{"formula": "HfCe2O6", "sg": "#164", "xc": "optB86b-vdW", "calculated band-gap energy [eV]": 1.69}
{"formula": "MgCdSe2", "sg": "#156", "case": "+3.6% shear strain between [11-20] and [1-100]", "xc": "HSE06@PBE", "calculated minimum vertical band gap [eV]": 2.008}
{"formula": "TiZrHf6N2", "sg": "#123", "case": "P4/mmm order with 33% unlike pairs", "xc": "PET-OMat-S (machine-learned potential)", "total energy with respect to the Fm-3m-ordered phase [meV/atom]": -6.154}
{"formula": "C40 MoSi2", "case": "-1.5% uniaxial strain along [0001]", "xc": "SevenNet-0 (machine-learned potential)", "volume per atom [A^3/atom]": 13.6, "observed": "unstrained MoSi2 (I4/mmm): volume 13.42 Å³/atom (diffraction)"}